Calculated properties

formula  symmetry  case  method  remark  result  experiment
trigonal SnSSe  P$\bar{3}$m1, No. 164  atomically thin sheet, number of layers: 2  LDA  -  calculated E$_{gap}$ 0.85 eV  SnSSe (alloy, P-3m1): band gap 1.59 eV (nanostructure, diffuse reflectance)
trigonal Ca$_3$Zn$_6$As$_3$BiP$_2$  P31m, No. 157  -  PBE  -  orientationally averaged effective hole mass (harmonic average) 0.150 m₀; mixing energy relative to CaZn$_2$AsBi and CaZn$_2$AsP in the P3m1 structure 5.256 meV per atom  -
MgZnGe4O10  Amm2  neutral O vacancy (site 6 of 6), 48-atom cell  HSE06+D3(BJ)-ATM  -  calculated maximum gap around the Fermi energy 3.118 eV; calculated energy separation between the highest filled and lowest empty states 3.118 eV  -
cubic W$_4$ZrHf  F$\bar{4}$3m, No. 216  Cr substitutional on W (Cr$_\text{W}$), site fraction 1/16  PBE  -  mean density of states in a window of roughly ±0.4 eV centred on E$_F$ 0.504 states/eV per atom  -
rhombohedral Sn$_2$SeTe  R$\bar{3}$m, No. 166  neutral Sn vacancy (V$_\text{Sn}$), periodic cell with 28 atoms  PBEsol  -  average outward breathing displacement of the defect's nearest neighbours 0.042 angstrom; largest host-atom relaxation distance 0.138 angstrom  -
AlN  -  neutral N antisite on the Al site (N$_\text{Al}$) in a sheet, periodic cell with 32 atoms  HSE03  doubtful: differences from other cells or methods may come from unequal k-meshes, smearings or other settings  calculated maximum gap around the Fermi energy 1.738 eV; calculated energy separation between the highest filled and lowest empty states 0.321 eV; total spin moment m$_s$ of the cell 2 μB; maximum spin magnetic moment on a single atom 0.477 μB  -
rhombohedral AlYO$_3$  R$\bar{3}$c, No. 167  Ba substitutional on Y (Ba$_\text{Y}$), x_Ba = 12.5%  PBE  doubtful: the moment doesn't fit the electron count, so bands are partly filled on this k-mesh  total spin moment m$_s$ of the cell 0.779 μB; maximum spin magnetic moment on a single atom 0.093 μB  -
Ga2TeS  -  sheet  HSE06@PBE  doubtful  electron affinity 4.08 eV  -